First-principles data

Formula	Space group	System	Functional	Remark	Result	observed
delta-TiH2	-	-	WC	-	density of states within about 0.2 eV of the Fermi level 0.579 states/eV per atom; mean Fermi velocity 1.916 10⁵ m/s	-
Sn3GeSi8	#8	neutral germanium antisite on the tin site (site 2 of 3), 36-site supercell, all Δμ = 0 relative to the elemental phases	MACE-MPA-0 (machine-learned potential)	-	defect formation energy -0.34 eV	-
Ca2Cd6SiGe	P4mm	-	PET-MAD-S 1.6 (machine-learned potential)	doubtful: the cell and its end members may not have kept one structure	energy of mixing from CaCd3Si and CaCd3Ge in the P4/nmm structure 0.894 meV/atom	-
Ag(10-11) surface	#166	12.3-Å-thick slab	PW91	-	density of states within about 0.2 eV of the Fermi level 0.267 states/eV per atom	-
NiAgCu2Al2	P4mm	Au substituting for Ni, 1 in 4	GGA-PBE	-	substitution energy 0.40 eV	-
ordered Sn0.5Ge0.5O2(100) surface	#65	6.5-Å-thick slab	vdW-DF-cx	-	calculated band gap 1.00 eV	-
TiPb2S6	#164	nitrogen at the sulfur position (site 1 of 3), dopant: N, 16.7%	DFT-LDA	doubtful: the moment doesn't fit the electron count, so bands are partly filled on this k-mesh	net spin moment of the cell 0.881 μB; largest spin moment on one atom 0.527 μB	-
SnS	Pnma	-	GGA-PBEsol	-	volume 23.4 Å³ per atom	volume 24.19 Å³/atom (diffraction)
LiAsSe2	#12	-	r²SCAN	-	volume 22.5 Å³ per atom	LiAsSe2 (Cc): volume 21.74 Å³/atom (100 K, diffraction)
Sc4CdPb(11-20) surface	#187	10.0-Å-thick slab	GGA-PBEsol	-	mean distance to the nearest neighbour 2.954 Å; distance between the film's outermost nuclei 7.856 Å; shortest distance between two atoms 2.823 Å	-
Cs2Ni3Se4	#69	-	GGA-PBE	-	volume 28.5 Å³ per atom	-
C40 TaSi2(0001) surface	#181	4.4-Å-thick slab	GGA-PBEsol	-	density of states within about 0.2 eV of the Fermi level 0.610 states/eV per atom	-